Formula; Space group; Case; Method; Remark; Result; experiment
hexagonal ZrIr3B2; P6/mmm, #191; lattice parameters set to ZrCo3B2 values; optB88-vdW; -; near-Fermi-level density of states (DOS, window half-width ≈ 0.2 eV) 0.347 states/eV per atom; -
tetragonal YTaO4; P-4m2, #115; -; LDA; without LO-TO splitting; maximum zone-center phonon frequency (no LO-TO splitting) 683 cm⁻¹; YTaO4 (M fergusonite (monoclinic)): highest zone-centre phonon 825 cm⁻¹ (Raman-active modes only, Raman spectroscopy)
orthorhombic TiSi; Cmmm, #65; +1.5% isotropic strain within the (001) plane; LDA; without LO-TO splitting; maximum zone-center phonon frequency (no LO-TO splitting) 370 cm⁻¹; -
InGaZnO4; R3m; -4.5% uniaxial strain along [0001], other dimensions held; PBE0; -; theoretical Eg 4.15 eV; unstrained InGaZnO4 (phase not stated): band gap 3.4 eV
tetragonal Sr2HfZrO6; P4/mbm, #127; +2.4% isotropic strain within the (001) plane; r²SCAN; -; theoretical Eg 4.21 eV; -
rhombohedral ordered InTe0.5Se0.5; R3m, #160; P = 4 GPa; PET-OMat-S+D3(BJ) (machine-learned potential); -; cell volume per atom 28.8 Å³ per atom; -
SnCuO2; -; free-standing 2D crystal, -1.2% in-plane uniaxial strain perpendicular to the shortest lattice vector; revPBE+D3(BJ)+U; doubtful; near-Fermi-level density of states (DOS, window half-width ≈ 0.2 eV) 0.279 states/eV per atom; -
tetrataenite (NiFe); -; +3% isotropic strain within the (100) plane; BLYP; -; "near-Fermi-level density of states (DOS, window half-width ≈ 0.2 eV) 0.709 states/eV per atom; Fermi velocity averaged over the Fermi surface 4.500 10⁵ m/s; spin polarisation in the vicinity of the Fermi level -55.79 %; maximum spin magnetic moment on a single atom 2.780 μ_B; strain-induced change in total energy 20.25 meV per atom; mean in-plane normal stress in the tension-positive convention 9.397 GPa"; unstrained Fe0.5Ni0.5 (alloy, Fm-3m): ordered moment 2.6 μB (for Fe, neutron diffraction and magnetometry)
orthorhombic InNa7O4; Cmmm, #65; -; MACE-MPA-0 (machine-learned potential); -; lowest q = 0 optical phonon frequency ν_opt (minus sign if imaginary) 60.43 cm⁻¹; -
orthorhombic CsY2CuS4; Cmcm, #63; -; GGA-PBEsol; -; theoretical Eg 0.94 eV; -
orthorhombic Ba3Ti2ZrO9; Cmmm, #65; -1.6% isotropic strain within the (001) plane; revTPSS; doubtful; hole conductivity effective mass (directional harmonic mean) 1.236 m₀; -
CdI2-type TiTe2; -; -; LDA; -; "near-Fermi-level density of states (DOS, window half-width ≈ 0.2 eV) 0.489 states/eV per atom; Fermi velocity averaged over the Fermi surface 4.292 10⁵ m/s"; -
cubic VZr; Pm-3m, #221; -; GGA-PBE; not the ground state; "near-Fermi-level density of states (DOS, window half-width ≈ 0.2 eV) 1.368 states/eV per atom; Fermi velocity averaged over the Fermi surface 3.463 10⁵ m/s; spin polarisation in the vicinity of the Fermi level -20.79 %; maximum spin magnetic moment on a single atom 1.501 μ_B"; -
hexagonal WAl3N4; P-6m2, #187; -; GGA-PBE; -; near-Fermi-level density of states (DOS, window half-width ≈ 0.2 eV) 0.199 states/eV per atom; -
trigonal Cd3Zn3TeS2Se3; P31m, #157; -; GLLB-SC; -; hole conductivity effective mass (directional harmonic mean) 0.335 m₀; -
cubic PtGe; P2_13, #198; lattice parameters set to CoGe values; r²SCAN; -; near-Fermi-level density of states (DOS, window half-width ≈ 0.2 eV) 0.387 states/eV per atom; -
trigonal WMoS2Se2; P3m1, #156; +1% isotropic strain within the (0001) plane; HSE06@PBE; -; theoretical Eg 1.08 eV; WMoS2Se2 (alloy, P63/mmc): optical gap 1.74 eV (nanostructure, UV-Vis absorbance)
tetragonal Pb3ZnO4; P4/mmm, #123; -; LDA; -; theoretical Eg 0.00 eV; -
rock salt HfN; Fm-3m, #225; -2.4% isotropic strain within the (001) plane; GGA-PBE; -; cell volume per atom 11.2 Å³ per atom; unstrained HfN (Fm-3m): volume 11.53 Å³/atom (diffraction)
CaGa2; P63/mmc; +2% biaxial strain in the (0001) plane, other dimensions held; r²SCAN; -; lowest q = 0 optical phonon frequency ν_opt (minus sign if imaginary) 106.3 cm⁻¹; -
hexagonal CaCuP; P6_3/mmc, #194; uniaxial [0001] strain of -1.5%; r²SCAN; -; cell volume per atom 18.1 Å³ per atom; -
tetragonal NaMgAs; P4/nmm, #129; uniaxial [001] strain of +1.5%; PET-MAD-S 1.6 (machine-learned potential); -; cell volume per atom 22.9 Å³ per atom; unstrained NaMgAs (P4/nmm): volume 23.18 Å³/atom (diffraction)
rhombohedral Ag4PbP10; R3m, #160; -; PET-MAD-S 1.6 (machine-learned potential); -; "GH 24.99 GPa; Hill Young's modulus EH 65.64 GPa; elastic stiffness coefficient c11 90.92 GPa; elastic stiffness coefficient c12 33.68 GPa; elastic stiffness coefficient c13 39.39 GPa; elastic stiffness coefficient c33 130.0 GPa"; -
rhombohedral GaAlO3; R-3c, #167; -; r²SCAN; doubtful: it includes the strain energy of another functional's geometry; enthalpy of formation -2.53 eV per atom; -